{"formula": "β-InSe", "case": "-1% uniaxial strain along [11-20]", "xc": "PET-OMAD-S+D3(BJ) (machine-learned potential)", "volume [Å³ per atom]": 27.4}
{"formula": "Ge1 Nb2 O8 Sr1", "sg": "C2/m", "case": "-3% biaxial strain in the (001) plane", "xc": "N12", "remark": "without LO-TO splitting", "highest zone-center phonon [cm⁻¹]": 923}
{"formula": "In5NP3As", "sg": "Imm2", "case": "-2% uniaxial strain along [100]", "xc": "r²SCAN", "longest distance from N to its first shell of neighbours [Å]": 2.285, "mean transverse strain [%]": 0.605}
{"formula": "Br2 S1 Sr2", "sg": "R-3m", "xc": "vdW-DF-cx", "calculated smallest direct gap [eV]": 4.077}
{"formula": "chalcopyrite CuGaS2", "sg": "I-42d", "xc": "HSE06", "calculated band gap [eV]": 2.18, "observed": "band gap 2.4 eV"}
{"formula": "Ba2 Br2 O2 Zn1", "sg": "C2/m", "xc": "HSE06", "volume [Å³ per atom]": 25.3}
{"formula": "Rb1 Sc1 Te2", "sg": "P6_3/mmc", "case": "on the lattice of RbYTe2", "xc": "HSE06", "calculated smallest direct gap [eV]": 2.400}
{"formula": "InP", "sg": "P42/mnm", "xc": "GFN1-xTB (tight binding)", "remark": "without LO-TO splitting", "highest zone-center phonon [cm⁻¹]": 364, "observed": "InP (zincblende, F-43m): highest zone-centre phonon 308.2 cm⁻¹ (4.2 K, quoted from earlier work)"}
{"formula": "AsSeBr", "sg": "P21/m", "xc": "rVV10", "remark": "without LO-TO splitting", "highest zone-center phonon [cm⁻¹]": 237}
{"formula": "N3 Y1 Zr2", "sg": "I4/mmm", "xc": "r²SCAN", "formation energy [eV per atom]": -1.93}
{"formula": "F3 Rb1 Ta1", "sg": "Pm-3m", "xc": "r²SCAN", "remark": "doubtful: the cells may be in different spin or electronic states, so their differences needn't come from the stated change", "formation energy [eV per atom]": -2.01}
{"formula": "Ni1 Pd2 Ta1", "sg": "P4/mmm", "case": "-1.2% biaxial strain in the (001) plane", "xc": "PET-OMat-S (machine-learned potential)", "remark": "without LO-TO splitting", "highest zone-center phonon [cm⁻¹]": 220}